Q: What does rev-vdW-DF2 give for Lu<sub>2</sub>MnGeTe<sub>5</sub> in P3m1, #156 (fixed Sc<sub>2</sub>MnGeTe<sub>5</sub> cell)?
A: The largest local spin magnetic moment μ<sub>spin</sub> is 4.118 Bohr magnetons.

Task: estimate the DFT-PBE result for α-iron(II) sulfate (uniaxial strain ε = -2.4% along [100]).
Answer: largest local spin magnetic moment μ<sub>spin</sub> 3.351 Bohr magnetons, energy relative to the unstrained structure 2.068 meV per atom and uniaxial stress (+ tensile, − compressive) -2.517 GPa
Measurements on unstrained FeSO4 (orthorhombic, Cmcm) find an ordered moment of 4.1 μB (for Fe, 4.2 K).

Q: What does LAK give for iron(II) selenide in Cmme, #67 (-1.2% (001) biaxial strain)?
A: The largest local spin magnetic moment μ<sub>spin</sub> is 2.844 Bohr magnetons.

Q: What does DFT (LDA) give for manganese chloride in C2/m, #12?
A: The largest local spin magnetic moment μ<sub>spin</sub> is 4.258 Bohr magnetons.

Task: estimate the PBE0 result for manganese orthotellurate in R-3, #148 (+2% (0001) biaxial strain) (remark: not the ground state).
Answer: largest local spin magnetic moment μ<sub>spin</sub> 4.583 Bohr magnetons

Q: What does PBE+U give for TlGe<sub>3</sub>VO<sub>9</sub> in P-6c2, #188?
A: The largest local spin magnetic moment μ<sub>spin</sub> is 0.000 Bohr magnetons.

Task: estimate the DFT-r2SCAN result for Cu<sub>2</sub>Mn<sub>2</sub>OF<sub>6</sub> in Fd-3m, #227.
Answer: largest local spin magnetic moment μ<sub>spin</sub> 4.400 Bohr magnetons

Task: estimate the DFT-HSE06 result for the lithium manganese fluoride LiMnF<sub>3</sub> in P6<sub>3</sub>22, #182 (remark: not the ground state).
Answer: largest local spin magnetic moment μ<sub>spin</sub> 4.654 Bohr magnetons

Task: estimate the DFT-PBEsol result for intermetallic CaMnBi<sub>2</sub> in I-4m2, #119 (+4.5% [100] uniaxial strain, lateral dimensions fixed).
Answer: largest local spin magnetic moment μ<sub>spin</sub> 3.689 Bohr magnetons, energy relative to the unstrained structure 12.97 meV per atom and uniaxial stress (+ tensile, − compressive) 3.571 GPa
Experimentally, CaMnBi2 (P4/nmm) has an ordered moment of 3.73 μB (for Mn, at 10 K, by neutron diffraction, on a powder).

Q: What does optB88-vdW give for the sodium iron tin oxide NaFeSn<sub>2</sub>O<sub>6</sub> in C2/c, #15 (remark: not the ground state)?
A: The largest local spin magnetic moment μ<sub>spin</sub> is 4.023 Bohr magnetons.

Q: What does DFT-PBEsol give for molybdenum dioxide in Fm-3m, #225?
A: The largest local spin magnetic moment μ<sub>spin</sub> is 1.785 Bohr magnetons.

Task: estimate the DFT-PBEsol result for the cesium vanadium molybdenum oxide CsVMo<sub>2</sub>O<sub>8</sub> in P-3m1, #164 (+4.5% shear deformation between [11-20] and [0001]).
Answer: largest local spin magnetic moment μ<sub>spin</sub> 1.516 Bohr magnetons, energy relative to the unstrained structure 2.100 meV per atom and τ<sub>shear</sub> 0.783 GPa

Task: estimate the DFT-PBEsol result for La3FeAl2O9 in P4/mmm (at 4 GPa) (remark: doubtful: the k-mesh, or the interpolation on it, may be too coarse).
Answer: largest local spin magnetic moment μ<sub>spin</sub> 2.191 Bohr magnetons

Q: What does DFT-PBE give for the chromium molybdenum oxide CrMoO<sub>6</sub> in P4/mmm, #123 (remark: doubtful)?
A: The largest local spin magnetic moment μ<sub>spin</sub> is 0.199 Bohr magnetons.

Q: What does PBE+U give for the gold iron hafnium fluoride AuFeHf<sub>2</sub>F<sub>11</sub> in C2/m, #12?
A: The largest local spin magnetic moment μ<sub>spin</sub> is 3.800 Bohr magnetons.

Task: estimate the DFT-r2SCAN result for the hafnium tantalum titanium oxide Hf<sub>2</sub>TaTiO<sub>8</sub> in Pmm2, #25.
Answer: largest local spin magnetic moment μ<sub>spin</sub> 0.536 Bohr magnetons

Task: estimate the DFT-PBE result for cadmium ferrite in I4<sub>1</sub>/amd, #141 (-1% (001) biaxial strain).
Answer: largest local spin magnetic moment μ<sub>spin</sub> 3.708 Bohr magnetons

Q: What does DFT-PBE give for K2MgCrF6 in I4/mmm (at 10 GPa)?
A: The largest local spin magnetic moment μ<sub>spin</sub> is 3.669 Bohr magnetons.

Q: What does DFT-PBE give for intermetallic SrNiBi<sub>4</sub> in Pmma, #51?
A: The largest local spin magnetic moment μ<sub>spin</sub> is 0.000 Bohr magnetons.

Q: What does DFT-PBE give for the vanadium nickel copper boride V4Ni8CuB2 in No. 121?
A: The largest local spin magnetic moment μ<sub>spin</sub> is 0.910 Bohr magnetons.

Task: estimate the DFT-r2SCAN result for the magnesium thallium iron fluoride MgTl<sub>2</sub>FeF<sub>6</sub> in Cmmm, #65.
Answer: largest local spin magnetic moment μ<sub>spin</sub> 3.720 Bohr magnetons

Task: estimate the RPBE result for a freestanding sheet of CoTiO<sub>2</sub>Br<sub>2</sub>.
Answer: largest local spin magnetic moment μ<sub>spin</sub> 2.430 Bohr magnetons

Task: estimate the DFT-PBEsol result for LaCrO3 in Pm-3m (on the lattice of LaVO3).
Answer: largest local spin magnetic moment μ<sub>spin</sub> 2.198 Bohr magnetons
Measurements on unstrained LaCrO3 (Pnma) find an ordered moment of 2.8 μB (powder, for Cr, neutron diffraction).

Q: What does DFT-PBE give for CrPtAs in P-62m?
A: The largest local spin magnetic moment μ<sub>spin</sub> is 3.111 Bohr magnetons.

Task: estimate the PBE+U result for pyrochlore Sc<sub>2</sub>Mn<sub>2</sub>O<sub>7</sub>.
Answer: largest local spin magnetic moment μ<sub>spin</sub> 3.140 Bohr magnetons

Q: What does PBEsol+U give for MgMnF4 in P4/mmm?
A: The largest local spin magnetic moment μ<sub>spin</sub> is 4.716 Bohr magnetons.

Q: What does PBE+U give for RbPtNiF5 in Imma?
A: The largest local spin magnetic moment μ<sub>spin</sub> is 1.830 Bohr magnetons.

Q: What does LDA+U give for VSnS4 in P3m1?
A: The largest local spin magnetic moment μ<sub>spin</sub> is 1.407 Bohr magnetons.

Q: What does PW91+U give for InSbNi2O6 in R3 (+2% biaxial strain in the (0001) plane)?
A: The largest local spin magnetic moment μ<sub>spin</sub> is 1.722 Bohr magnetons.
Measurements on unstrained InSbNi2O6 (trigonal corundum-related Ni3TeO6 type, R3) find an ordered moment of 1.89 μB (for Ni, 1.7 K, neutron powder diffraction).

Task: estimate the HSE06+D3(BJ) result for the tantalum titanium nitride TaTiN<sub>2</sub> in P-6m2, #187.
Answer: largest local spin magnetic moment μ<sub>spin</sub> 0.553 Bohr magnetons

Q: What does DFT-r2SCAN give for Ni3AsO4F3 in R3?
A: The largest local spin magnetic moment μ<sub>spin</sub> is 1.710 Bohr magnetons.

Q: What does TPSS give for Pb2TiTaO6 in P4/mmm (remark: doubtful)?
A: The largest local spin magnetic moment μ<sub>spin</sub> is 0.441 Bohr magnetons.